Within HSE06, the Ga(Sn) defect (next to 6 Se) in a sheet of Sn2Se3S (sublattice concentration 1/12) is found to have an electron affinity (EA) of 6.40 eV.
Within r2SCAN+rVV10, a 2D form of CrOBr (space group Pmmn) (layer count 2) is found to have an electron affinity (EA) of 4.78 eV.
Within PBEsol+D3, the (11-20) facet of Hg2SSe (space group P3m1) (film thickness 4.3 Å) is found to have an electron affinity (EA) of 3.89 eV.
Within PBE+D3, a 2D form of γ-InSe (space group R3m) (layer count 2) is found to have an electron affinity (EA) of 4.58 eV. Measurements on InSe (layered, R3m) find an electron affinity of 4.45 eV (few layers).